formula  symmetry  case  functional  remark  result  experiment
tetragonal InAgO  P4/mmm  -  MACE-MPA-0 (machine-learned potential)  -  average volume per atom 17.3 Å3/atom  -
orthorhombic manganese sulfide (MnS)  Cmc2_1  uniaxial strain ∥ [100]: -1.5%  PET-OMat-S+D3(BJ) (machine-learned potential)  -  average volume per atom 21.5 Å3/atom  unstrained MnS (F-43m): volume 21.95 Å³/atom (diffraction)
tetragonal SiGe2C  P-4m2  uniaxial strain ∥ [100]: +0.5%  PBEsol  without LO-TO splitting  maximum zone-center phonon frequency (no LO-TO splitting) 574 cm-1  -
RuNiSi  F-43m  -  PBEsol  without LO-TO splitting  maximum zone-center phonon frequency (no LO-TO splitting) 294 cm-1  -
tetragonal Mn3Fe3Zr2N2  P-4m2  -  PBE  -  DOS within ~0.2 eV of EF 0.625 states/eV per atom  -
BaGeCl4  P4/nmm  -  LDA  doubtful: it includes the strain energy of another functional's geometry  heat of formation -1.84 eV atom⁻¹  -
hexagonal ordered Sn0.5Ge0.5  P6_3mc  uniaxial strain ∥ [11-20]: +0.8%  r2SCAN  -  lowest optical-branch frequency at the BZ center (negative for an imaginary mode) 41.04 cm-1  -
Pb3VO4F  I4/mcm  -  PBE+U  -  average volume per atom 16.0 Å3/atom  -